According to PBEsol, NaYS2 [R-3m] has a lattice parameter a of 3.935 Å, a lattice parameter c of 19.76 Å, a theoretical density of 3.308 g/cm3 and a mean NN distance of 2.766 Å. Experimentally, it has a = 3.968, c = 19.89 Å (powder, diffraction).

According to PBEsol, w-InN (+3% biaxial strain in the (0001) plane) has a lattice parameter a of 3.637 Å, a lattice parameter c of 5.561 Å, a theoretical density of 6.716 g/cm3, a mean NN distance of 2.175 Å, a shortest bond length from N to its first coordination sphere of 2.175 Å and a distance from nitrogen to the furthest atom in its first coordination sphere of 2.185 Å. As measured, unstrained InN (hexagonal, P63mc) has a = 3.533, c = 5.693 Å. As measured, unstrained InN (wurtzite, P63mc) has a density of 6810 kg/m³, or 6.81 g/cm³ (300 K).

At the r2SCAN level, Hf2TiNbN4 [I-4m2] shows a lattice parameter a of 4.442 Å, a lattice parameter c of 8.860 Å, a theoretical density of 10.52 g/cm3 and a mean NN distance of 2.197 Å.

At the PBEsol level, NaI [Fm-3m] shows a lattice parameter a of 6.406 Å, a theoretical density of 3.787 g/cm3, a mean NN distance of 3.203 Å and a mean interatomic distance between sodium and its 6 nearest neighbouring atoms of 3.203 Å. In the lab, it shows a = 6.473 Å (diffraction) and a density of 3.67 g/cm³ (undoped).

At the PBEsol level, AlB2-type TaB2 [P6/mmm] (at 3 GPa) shows a lattice parameter a of 3.079 Å, a lattice parameter c of 3.276 Å, a theoretical density of 12.50 g/cm3, a mean NN distance of 1.991 Å, a shortest bond length from B to its first coordination sphere of 1.778 Å and a distance from boron to the furthest atom in its first coordination sphere of 1.778 Å. Experiment gives TaB2 (P6/mmm) at ambient pressure a density of 12.54 g/cm³. Experiment gives TaB2 (hexagonal, P6/mmm) at ambient pressure a = 3.088, c = 3.226 Å.

According to PBEsol, rock-salt BaSe (at 4 GPa) has a lattice parameter a of 6.379 Å, a theoretical density of 5.534 g/cm3, a mean NN distance of 3.190 Å, a shortest bond length from Se to its first coordination sphere of 3.190 Å, a distance from selenium to the furthest atom in its first coordination sphere of 3.190 Å and a ΔV/V0 of -7.922 %. When BaSe (Fm-3m) at ambient pressure is measured, a = 6.6 Å. When BaSe (cubic, Fm-3m) at ambient pressure is measured, the density is 5.02 g/cm³ (298 K).

According to PBEsol, layered LiCoO2 has a lattice parameter a of 2.815 Å, a lattice parameter c of 13.80 Å, a theoretical density of 5.149 g/cm3, a mean NN distance of 1.951 Å, a shortest bond length from Co to its first coordination sphere of 1.908 Å and a distance from cobalt to the furthest atom in its first coordination sphere of 1.908 Å. As measured, it has a = 2.816, c = 14.056 Å (alpha-NaFeO2 type) and a density of 5.05 g/cm³ (layered rhombohedral).

According to PBEsol, HfZr2C2N [P3m1] has a lattice parameter a of 3.264 Å, a lattice parameter c of 7.999 Å, a theoretical density of 8.976 g/cm3 and a mean NN distance of 2.285 Å.

At the r2SCAN level, Li3Sb [Fm-3m] (-2.25% uniaxial strain along [111]) shows a lattice parameter a of 6.484 Å, a theoretical density of 3.475 g/cm3, a mean NN distance of 2.765 Å, a shortest bond length from Sb to its first coordination sphere of 2.764 Å, a distance from antimony to the furthest atom in its first coordination sphere of 2.822 Å and a mean lateral strain ε_lat of 0.033 %. As measured, unstrained Li3Sb (Fm-3m) has a = 6.572 Å (powder). As measured, unstrained Li3Sb (β, Fm-3m) has a density of 3.29 g/cm³.

At the PBEsol level, rock-salt PbSe [Fm-3m] (at 4 GPa) shows a lattice parameter a of 5.969 Å, a theoretical density of 8.939 g/cm3, a mean NN distance of 2.984 Å, a shortest bond length from Se to its first coordination sphere of 2.984 Å, a distance from selenium to the furthest atom in its first coordination sphere of 2.984 Å and a ΔV/V0 of -6.483 %. As measured, PbSe (NaCl type, Fm-3m) at ambient pressure has a = 6.117 Å (300 K). As measured, PbSe (clausthalite, Fm-3m) at ambient pressure has a density of 8.1 g/cm³ (288 K).

According to PBEsol, rock-salt ScAs [Fm-3m] has a lattice parameter a of 5.411 Å, a theoretical density of 5.027 g/cm3, a mean NN distance of 2.705 Å, a shortest bond length from Sc to its first coordination sphere of 2.705 Å and a distance from scandium to the furthest atom in its first coordination sphere of 2.705 Å. In the lab, it shows a = 5.487 Å (NaCl type).

At the PBEsol level, CuAu-I GaAlAs2 (-2.4% uniaxial strain along [001]) shows a lattice parameter a of 4.042 Å, a lattice parameter c of 5.527 Å, a theoretical density of 4.533 g/cm3, a mean NN distance of 2.447 Å, a shortest bond length from As to its first coordination sphere of 2.446 Å and a distance from arsenic to the furthest atom in its first coordination sphere of 2.451 Å.

At the PBEsol level, InAl2N3 [I-4m2] shows a lattice parameter a of 3.234 Å, a lattice parameter c of 13.75 Å, a theoretical density of 4.870 g/cm3, a mean NN distance of 1.947 Å, a shortest bond length from N to its first coordination sphere of 1.908 Å and a distance from nitrogen to the furthest atom in its first coordination sphere of 2.132 Å.

At the PBEsol level, NaTl-type LiZn [Fd-3m] shows a lattice parameter a of 6.062 Å, a theoretical density of 4.312 g/cm3 and a mean NN distance of 2.625 Å. Measurements on it find a = 6.222 Å (NaTl type (B32)).

At the PBEsol level, Ru2Ir [P-3m1] shows a lattice parameter a of 2.677 Å, a lattice parameter c of 6.561 Å, a theoretical density of 16.08 g/cm3 and a mean NN distance of 2.644 Å.

According to PBEsol, body-centered cubic Nb (at 20 GPa) has a lattice parameter a of 3.171 Å, a theoretical density of 9.680 g/cm3, a mean NN distance of 2.746 Å, a shortest bond length from Nb to its first coordination sphere of 2.746 Å, a distance from niobium to the furthest atom in its first coordination sphere of 2.746 Å and a ΔV/V0 of -8.845 %. When Nb (Im-3m) at ambient pressure is measured, a = 3.3 Å (293 K, X-ray diffraction). When Nb (bcc, Im-3m) at ambient pressure is measured, the density is 8.58 g/cm³.

At the PBEsol level, delta′-NbN [P6_3/mmc] (at 4 GPa) shows a lattice parameter a of 2.948 Å, a lattice parameter c of 5.486 Å, a theoretical density of 8.603 g/cm3, a mean NN distance of 2.186 Å, a shortest bond length from Nb to its first coordination sphere of 2.186 Å and a distance from niobium to the furthest atom in its first coordination sphere of 2.186 Å. In the lab, NbN (cubic, Fm-3m) at ambient pressure shows a density of 8360 kg/m³. In the lab, NbN (δ (NbN II), hexagonal, P63/mmc) at ambient pressure shows a = 2.968, c = 5.535 Å (X-ray powder diffraction).

According to PBEsol, ScAlN2 [P3m1] (-4.5% biaxial strain in the (0001) plane) has a lattice parameter a of 3.178 Å, a lattice parameter c of 5.373 Å, a theoretical density of 3.531 g/cm3, a mean NN distance of 1.920 Å, a shortest bond length from Al to its first coordination sphere of 1.882 Å and a distance from aluminum to the furthest atom in its first coordination sphere of 1.923 Å.

According to PBEsol, half-Heusler ZrNiSn [F-43m] (remark: doubtful) has a lattice parameter a of 6.070 Å. In experiments on ZrNiSn (F-43m), a = 6.099 Å.

According to r2SCAN, LaAuGe [P6_3mc] (+0.75% biaxial strain in the (0001) plane) has a lattice parameter a of 4.524 Å, a lattice parameter c of 8.142 Å, a theoretical density of 9.401 g/cm3, a mean NN distance of 2.817 Å, a shortest bond length from Au to its first coordination sphere of 2.628 Å and a distance from gold to the furthest atom in its first coordination sphere of 2.628 Å. When unstrained LaAuGe (P63mc) is measured, a = 4.462, c = 8.161 Å (diffraction).

According to PBEsol, zinc-blende BP [F-43m] has a lattice parameter a of 4.521 Å, a theoretical density of 3.004 g/cm3, a mean NN distance of 1.957 Å, a shortest bond length from P to its first coordination sphere of 1.957 Å and a distance from phosphorus to the furthest atom in its first coordination sphere of 1.957 Å. Experimentally, it has a = 4.538 Å and a density of 2.97 g/cm³ (cubic, theoretical density).

According to PBEsol, rock-salt NaBr [Fm-3m] (at 2 GPa) has a lattice parameter a of 5.768 Å, a theoretical density of 3.562 g/cm3, a mean NN distance of 2.884 Å, a shortest bond length from Na to its first coordination sphere of 2.884 Å, a distance from sodium to the furthest atom in its first coordination sphere of 2.884 Å and a ΔV/V0 of -7.319 %. Experimentally, NaBr (cubic, Fm-3m) at ambient pressure has a = 5.96 Å (single crystal) and a density of 3.203 g/cm³ (298 K).

According to r2SCAN, cristobalite-type BPO4 [I-4] (+1.5% biaxial strain in the (110) plane) has a lattice parameter a of 4.374 Å, a lattice parameter c of 6.761 Å, a theoretical density of 2.716 g/cm3, a mean NN distance of 1.477 Å and an ε⊥ (normal to the (110) plane) of -0.604 %. As measured, unstrained BPO4 (I-4) has a = 4.33 Å (powder, X-ray diffraction) and a density of 2.81 g/cm³.

According to r2SCAN, HfSiC2 [R3m] (-1.2% biaxial strain in the (0001) plane) has a lattice parameter a of 3.260 Å, a lattice parameter c of 16.78 Å, a theoretical density of 7.442 g/cm3, a mean NN distance of 1.958 Å, a shortest bond length from Hf to its first coordination sphere of 2.087 Å and a distance from hafnium to the furthest atom in its first coordination sphere of 2.219 Å.

At the PBEsol level, zinc-blende ZnSe (-1% biaxial strain in the (111) plane) shows a lattice parameter a of 5.606 Å, a theoretical density of 5.444 g/cm3, a mean NN distance of 2.425 Å, a shortest bond length from Se to its first coordination sphere of 2.425 Å, a distance from selenium to the furthest atom in its first coordination sphere of 2.434 Å and an ε⊥ (normal to the (111) plane) of 0.671 %. Measurements on unstrained ZnSe (cubic, F-43m) find a = 5.668 Å (300 K). Measurements on unstrained ZnSe (sphalerite, F-43m) find a density of 5.264 g/cm³.

At the PBEsol level, Mg3ZnO4 [P4/mmm] shows a lattice parameter a of 2.992 Å, a lattice parameter c of 8.452 Å, a theoretical density of 4.439 g/cm3, a mean NN distance of 2.104 Å, a shortest bond length from O to its first coordination sphere of 2.094 Å and a distance from oxygen to the furthest atom in its first coordination sphere of 2.132 Å.

At the PBEsol level, B1 NaCl (at 8 GPa) shows a lattice parameter a of 5.248 Å, a theoretical density of 2.686 g/cm3, a mean NN distance of 2.624 Å, a shortest bond length from Na to its first coordination sphere of 2.624 Å, a distance from sodium to the furthest atom in its first coordination sphere of 2.624 Å and a ΔV/V0 of -17.64 %. When NaCl (cubic, Fm-3m) at ambient pressure is measured, a = 5.64 Å. When NaCl (rock salt, Fm-3m) at ambient pressure is measured, the density is 2.2 g/cm³ (290 K).

According to PBEsol, TiSiC2 [R3m] has a lattice parameter a of 3.169 Å, a lattice parameter c of 15.99 Å, a theoretical density of 3.582 g/cm3, a mean NN distance of 1.927 Å, a shortest bond length from C to its first coordination sphere of 1.900 Å and a distance from carbon to the furthest atom in its first coordination sphere of 2.068 Å.

According to PBEsol, rock-salt TiN (at 2.5 GPa) has a lattice parameter a of 4.193 Å, a theoretical density of 5.574 g/cm3, a mean NN distance of 2.097 Å, a shortest bond length from N to its first coordination sphere of 2.097 Å, a distance from nitrogen to the furthest atom in its first coordination sphere of 2.097 Å and a ΔV/V0 of -0.808 %. Experimentally, TiN (NaCl type, Fm-3m) at ambient pressure has a density of 5.44 g/cm³. Experimentally, TiN (fcc rocksalt, Fm-3m) at ambient pressure has a = 4.242 Å (ceramic, X-ray diffraction).

According to PBEsol, zinc-blende ZnS [F-43m] (at 10 GPa) has a lattice parameter a of 5.181 Å, a theoretical density of 4.653 g/cm3, a mean NN distance of 2.244 Å, a shortest bond length from Zn to its first coordination sphere of 2.244 Å, a distance from zinc to the furthest atom in its first coordination sphere of 2.244 Å and a ΔV/V0 of -9.611 %. Measurements on ZnS (zinc blende, F-43m) at ambient pressure find a = 5.42 Å (300 K). Measurements on ZnS (α, cubic, F-43m) at ambient pressure find a density of 4.09 g/cm³ (293 K).

According to r2SCAN, B2NP [P-4m2] (-1% biaxial strain in the (001) plane) has a lattice parameter a of 2.875 Å, a lattice parameter c of 8.203 Å, a theoretical density of 3.263 g/cm3, a mean NN distance of 1.742 Å, a shortest bond length from B to its first coordination sphere of 1.666 Å and a distance from boron to the furthest atom in its first coordination sphere of 1.881 Å.

According to PBEsol, InGaN2 [P3m1] has a lattice parameter a of 3.354 Å, a lattice parameter c of 5.500 Å, a theoretical density of 6.587 g/cm3 and a mean NN distance of 1.993 Å.